HSE06+D3(BJ) run on C18H10F2N2O4 (No. 2), at 1 GPa finished: volume = 9 Å³/atom; vs experimental value: C18H10F2N2O4 (P-1) at ambient pressure: volume = 10.92 Å³/atom (293 K, diffraction)
PET-MAD-S 1.6 (machine-learned potential) run on KScS2 (C2) finished: energy of formation = -1.8 eV/atom
PET-MAD-S 1.6 (machine-learned potential) run on GaBSi4P2 (No. 82) finished: volume = 17 Å³/atom
r²SCAN run on In5N4P (No. 160), +2% [11-20] uniaxial strain finished: volume = 17 Å³/atom